crystal; space group; case; method; remark; result; lab value
Bi12SnO20; I23; Se substituting for O (3-fold site), 1 in 20; DFT-HSE06; -; "calculated largest energy gap near the Fermi level 3.083 eV; calculated energy separation between the highest filled and lowest empty states 3.083 eV"; undoped Bi12SnO20 (I23): band gap 2.86 eV (powder, 295 K, diffuse reflectance)
Se₂Te; C2, No. 5; neutral antisite tellurium on the selenium sublattice (TeSe), 24-site supercell; HSE06+D3(BJ); -; "calculated largest energy gap near the Fermi level 1.144 eV; calculated energy separation between the highest filled and lowest empty states 1.144 eV"; -
AcBrHI; R3m, No. 160; -; DD-r2SCANH; -; "calculated largest energy gap near the Fermi level 5.630 eV; calculated energy separation between the highest filled and lowest empty states 5.630 eV"; -
CaThBr6; Pmma; -; r2SCAN+D3(BJ); -; "calculated largest energy gap near the Fermi level 2.586 eV; calculated energy separation between the highest filled and lowest empty states 2.586 eV"; -
CrO₅P; Cc, No. 9; substitutional vanadium on the chromium site, 1 in every 4 substituted; HSEsol; -; "calculated largest energy gap near the Fermi level 3.335 eV; calculated energy separation between the highest filled and lowest empty states 3.335 eV; net μ_spin per cell 3 Bohr magnetons; maximum atom-resolved spin moment 0.901 Bohr magnetons"; -
ClOSc; -; substitutional iodine on the chlorine site (ICl) in a sheet, 1 in every 8 substituted; DFT (LDA); -; "calculated largest energy gap near the Fermi level 2.998 eV; calculated energy separation between the highest filled and lowest empty states 2.998 eV"; -
LiRbSe₂Zn; I4̄m2, No. 119; -; DFT-r2SCAN; -; "calculated largest energy gap near the Fermi level 2.458 eV; calculated energy separation between the highest filled and lowest empty states 2.458 eV"; -
ilmenite CdO₃Sn; -; -; DD-RSH-CAM; -; "calculated largest energy gap near the Fermi level 3.658 eV; calculated energy separation between the highest filled and lowest empty states 3.658 eV"; band gap 3.07 eV (ilmenite)
Ac2CoSnO6; C2/m; neutral Ac vacancy, 30-atom cell; DFT-HSE06; not the ground state; "calculated largest energy gap near the Fermi level 2.468 eV; calculated energy separation between the highest filled and lowest empty states 2.468 eV; net μ_spin per cell 12 Bohr magnetons; maximum atom-resolved spin moment 3.157 Bohr magnetons"; -
vacancy-ordered double perovskite Cs2TeBr6; Fm-3m; neutral Br vacancy, 36-atom cell; BEEF-vdW; doubtful; calculated largest energy gap near the Fermi level 0.913 eV; undoped Cs2TeBr6 (Fm-3m): optical gap 1.9 eV (powder, absorption edge)
Ba₃NiO₄; R3̄c, No. 167; substitutional arsenic on the oxygen site (AsO) (next to 1 Ni), 1 in every 16 substituted; DD-PBE0; -; "calculated largest energy gap near the Fermi level 1.699 eV; calculated energy separation between the highest filled and lowest empty states 1.699 eV; net μ_spin per cell 7 Bohr magnetons; maximum atom-resolved spin moment 1.477 Bohr magnetons"; -
I₆K₂Pt; P4/mnc, No. 128; substitutional tellurium on the iodine site (TeI) (5-fold site), 1 in every 24 substituted; DFT-PBEsol; -; "calculated largest energy gap near the Fermi level 0.358 eV; calculated energy separation between the highest filled and lowest empty states 0.000 eV"; undoped I6K2Pt (P4/mnc): optical gap 1.36 eV (powder)